[r2SCAN meta-GGA] Cs₂Ag₂SnS₄ (space group P4₂/mcm): cell volume per atom = 30.5 A^3/atom
[DFT (PBE)] YScNi (space group Fmmm): cell volume per atom = 21.5 A^3/atom
[r2SCAN meta-GGA] ReAlSi (space group Fdd2): cell volume per atom = 13.4 A^3/atom
[r²SCAN+rVV10] NbGeSb (space group P4/nmm), ISPIN = 1: cell volume per atom = 18.9 A^3/atom
[r²SCAN+rVV10] NH4CdCl3-type rubidium lead triiodide: cell volume per atom = 42.3 A^3/atom
[r2SCAN meta-GGA] PdSbTe (space group P213): cell volume per atom = 24.1 A^3/atom; vs lab value: volume 23.27 Å³/atom (diffraction)
[r2SCAN meta-GGA] La₂RhPd (space group Amm2): cell volume per atom = 24.5 A^3/atom
[r2SCAN meta-GGA] Cs₂Na₃GdO₄ (space group Ibam): cell volume per atom = 20.6 A^3/atom
[r²SCAN+rVV10] ScOF (space group Pca21): cell volume per atom = 11.1 A^3/atom; vs lab value: ScOF (P21/c): volume 11.46 Å³/atom (diffraction)
[r²SCAN+rVV10] cubic strontium fluoride (space group Fm3̄m): cell volume per atom = 16.0 A^3/atom; vs lab value: volume 15.54 Å³/atom (diffraction)
[r²SCAN+rVV10] LiReNiAl₃ (space group P4mm): cell volume per atom = 13.4 A^3/atom
[r2SCAN meta-GGA] Cs₈Sb₂O₉ (space group P1̄): cell volume per atom = 26.9 A^3/atom
[HSE06 hybrid DFT] Rb₂PtI₄Cl₂ (space group I4/mmm): cell volume per atom = 38.8 A^3/atom
[r2SCAN meta-GGA] Cs₂Pt₃AgTl₄ (space group P6/mmm): cell volume per atom = 39.8 A^3/atom
[r2SCAN meta-GGA] HfV₂ (space group I4₁/amd): cell volume per atom = 16.8 A^3/atom; vs lab value: HfV2 (Fd-3m): volume 16.97 Å³/atom (diffraction)
[r2SCAN meta-GGA] lanthanum nitride (LaN) (space group R3m): cell volume per atom = 18.8 A^3/atom; vs lab value: LaN (Fm-3m): volume 18.50 Å³/atom (diffraction)
[r²SCAN+U] KCu₂MnO₆ (space group R3̄): cell volume per atom = 13.8 A^3/atom
[DFT (PBEsol)] V₂CrB₆ (space group P6/mmm): cell volume per atom = 7.6 A^3/atom
[r2SCAN meta-GGA] RhIr6Al (space group Fm-3m): cell volume per atom = 14.1 A^3/atom
[r²SCAN+rVV10] CeThN₃H (space group P3m1): cell volume per atom = 13.5 A^3/atom
[r2SCAN meta-GGA] lead scandium niobate (Pb₂ScNbO₆) (space group R3): cell volume per atom = 13.6 A^3/atom
[r2SCAN meta-GGA] LaMgPt (space group P6̄2m): cell volume per atom = 23.5 A^3/atom
[r²SCAN+D4] boron oxyfluoride (BOF) (space group Iba2): cell volume per atom = 9.2 A^3/atom
[r2SCAN meta-GGA] Rb4HfO4 (space group P-1): cell volume per atom = 22.8 A^3/atom